DFT results

| Formula | Symmetry | System | Theory | V/N [Å3/atom] | observed |
|---|---|---|---|---|---|
| Hg<sub>4</sub>PbSSe<sub>4</sub> | R3m | - | r2SCAN | 24.2 | - |
| Al<sub>2</sub>B<sub>2</sub>GaSb<sub>5</sub> | R3m | pressurized to 6 GPa | r²SCAN-L | 22.8 | - |
| ErIrSi<sub>3</sub> | I4mm | -0.8% uniaxial strain parallel to [001] | SevenNet-l3i5 (machine-learned potential) | 17.1 | - |
| NPRu | Pmn2<sub>1</sub> | Pm configuration | PBEsol | 11.2 | - |
| CaPb<sub>2</sub>S<sub>3</sub> | P-3m1 | - | PBEsol | 24.8 | - |
| AuRuSc<sub>2</sub> | Fm-3m | - | PBEsol | 17.2 | - |
| beta-BW | - | biaxial ε<sub>∥</sub> = -1.2%, (001) plane | r2SCAN | 10.2 | unstrained BW (I41/amd): volume 10.27 Å³/atom (diffraction) |
| Ca<sub>3</sub>Li<sub>2</sub>Mg<sub>2</sub>P<sub>4</sub> | P-3m1 | - | r2SCAN | 20.3 | - |